At the r2SCAN+D3(BJ) level, C9H5N (P-1) (-0.75% biaxial strain in the (001) plane) shows an atomic volume of 10.7 Å³ per atom. Experiment gives unstrained C9H5N (P-1) a volume of 11.28 Å³/atom (120 K, diffraction). According to GW (G0W0 from r2SCAN), Ag2ZnSiSSe3 (Cm, no. 8) ((001) biaxial strain, ε = -2.4%) has a calculated band gap Eg of 2.00 eV. At the AM05 level, Sr2BO3Br (P321, no. 150) shows an atomic volume of 22.6 Å³ per atom. At the HSE12s level, silver orthovanadate (P-43m, no. 215) shows a calculated direct band gap of 2.959 eV. At the hybrid DFT (HSE06) level, MgYRh2Sn2 (P-3m1) shows a wavenumber of the lowest-lying optical phonon at the Brillouin zone centre (negative if imaginary) of 91.48 cm⁻¹. According to PET-OMat-S (machine-learned potential), Bi2AsSeCl (I-4m2) has an atomic volume of 28.5 Å³ per atom. According to DFT (LDA), barium hafnium tin oxide (BaHfSn2O6) (P4mm, no. 99) (remark: doubtful: it includes the strain energy of another functional's geometry) has a formation energy of -2.67 eV atom⁻¹. According to DFT (PBEsol), the Pd-Cu-Ag-In compound Pd8CuAgIn6 (I4/mmm, no. 139) has an atomic volume of 16.4 Å³ per atom.